Benchmark for KSr4(BO3)3 (Ama2)

### Band gap
| source | value | notes |
|---|---|---|
| lab | 3.91 eV | optical gap, powder, 298 K, diffuse reflectance |
| HSE06 hybrid DFT | 6.00 eV | calculated |
| r2SCAN meta-GGA | 4.97 eV | calculated |

### Density
| source | value | notes |
|---|---|---|
| lab | 4.143 g/cm³ | powder, X-ray density, X-ray diffraction |
| r2SCAN meta-GGA | 4.13 g/cm³ | calculated |

### Volume
| source | value | notes |
|---|---|---|
| lab | 13.34 Å³/atom | 296 K, diffraction |
| lab | 13.40 Å³/atom | 295 K, diffraction |
| r2SCAN meta-GGA | 13.38 Å³/atom | calculated |